DFT results

TaW2MoAs4 in Pmm2, #25 by vdW-DF2 => volume 18.2 Å³ per atom
KTlCl4 in I41/a, #88 by PET-MAD-S 1.6 (machine-learned potential) => volume 30.8 Å³ per atom; vs experimental value: volume = 30.33 Å³/atom (diffraction)